Computed values

r2SCAN+rVV10 run on tetragonal SrCl2F8 (I422) finished: formation energy = -1.7 eV/atom
r2SCAN meta-GGA run on orthorhombic Sn3NiY (Pbcm), (110)-oriented surface, spin-paired calculation finished: work function = 4.0 eV
r2SCAN meta-GGA run on orthorhombic Cu2GeTeSe2 (Imm2) finished: shear modulus = 29 GPa, Young's modulus = 75 GPa
r2SCAN meta-GGA run on rhombohedral CoLa2Si (R3m) finished: density = 5.42 g/cm³, energy above competing phases = 56 meV/atom, cohesive energy = 4.75 eV/atom, states at Fermi level = 0.67 per eV per atom
GGA-PBEsol run on HfZr5N6 (P63/mcm) finished: volume = 12 Å³/atom
r2SCANh run on tetragonal Mn2SrAs2 (I4/mmm) finished: largest atomic moment = 4.12 μB, magnetisation = 0.00 T [measured: Mn2SrAs2 (trigonal CaAl2Si2-type, P-3m1): ordered moment = 3.6 μB (for Mn, neutron diffraction)]
r2SCAN+DMFT at 600 K with a fixed double counting run on monoclinic RuGaO4 (P21/c), double counting: fixed, bands: r2scan, kelvin: 600 finished: magnetic ions' share of the states at the poorer edge of the gap by DMFT, taken as 0 if there is no gap or a wide band sets it = 0.00 %
GGA-PBEsol run on tetragonal La3Ge (P42/n), (101)-oriented surface finished: surface energy = 0.9 J/m2
r2SCAN+rVV10 run on monoclinic SnOsTh2 (P21/m) finished: volume = 27 Å³/atom
PBEsol+DMFT at 600 K with a fixed double counting, paramagnetic run on trigonal Ir2Ba4O9 (P321), double counting: fixed, bands: pbesol, kelvin: 600 finished: paramagnet's gap by DMFT = 0.0 eV, paramagnet's largest lasting local moment along one axis by DMFT = 1.13 μB, largest instantaneous local moment along one axis by DMFT = 1.744 μB
r2SCAN meta-GGA run on Cu2BeSnS4 (I-42m) finished: volume = 18 Å³/atom
HSE06, with r2SCAN's spin-orbit correction run on monoclinic CaGeTe2 (Pm) finished: computed band gap in the cell = 1.15 eV
r2SCAN meta-GGA run on orthorhombic Pt2YSi (Pnma) finished: volume = 17 Å³/atom
r2SCAN meta-GGA run on orthorhombic Ag2GeTeS2 (Imm2) finished: density = 5.26 g/cm³, energy above competing phases = 25 meV/atom, cohesive energy = 3.19 eV/atom
r2SCAN meta-GGA run on fcc Fe23B6, (100)-oriented surface finished: surface energy = 2.7 J/m2
GW (G₀W₀@r2SCAN) run on SrBiO3 (P21/c) finished: computed band gap = 1.5 eV
r2SCAN meta-GGA run on cubic Ti3MgN (Pm-3m) finished: density = 4.14 g/cm³, energy above competing phases = 97 meV/atom, cohesive energy = 4.89 eV/atom, states at Fermi level = 0.59 per eV per atom
r2SCAN+rVV10 run on hexagonal AgSrP (P63/mmc) finished: shear modulus = 42 GPa, Young's modulus = 103 GPa
HSE06 hybrid DFT run on Ba2Sr(BO3)2 (C2/m) finished: computed band gap = 5.3 eV
HSE06 hybrid DFT run on tetragonal SnZn2SiP4 (I-4) finished: bulk modulus in HSE06 = 81 GPa, shear modulus in HSE06 = 49 GPa, Young's modulus in HSE06 = 122 GPa
r2SCAN meta-GGA run on Fe14CoSi (Cmmm) finished: computed band gap = 0.0 eV
derived from AFQMC on cohesion (with the RPA's size correction) run on orthorhombic LiCs2Sb (Cmcm) finished: correlation contribution to the cohesive energy = 1.08 eV per atom
derived from diffusion Monte Carlo on cohesion (with LDA's fixed nodes) and from the RPA on formation and cohesion (on r2SCAN's orbitals) run on SrBeF4 (P21/c) finished: shortfall of the RPA's cohesive energy = 0.28 eV per atom
HSE06 hybrid DFT run on ZnSe2 (P-421m) finished: computed band gap = 1.9 eV